DFT results

compound	symmetry	method	cell volume per atom [A^3/atom]	measured
orthorhombic W2Ni	Cmmm, orthorhombic	DFT (PBEsol)	14	-
orthorhombic AuSb2 (gold diantimonide)	Pnnm, orthorhombic	r²SCAN+SOC	26	AuSb2 (Fm-3m): volume = 24.57 Å³/atom (diffraction)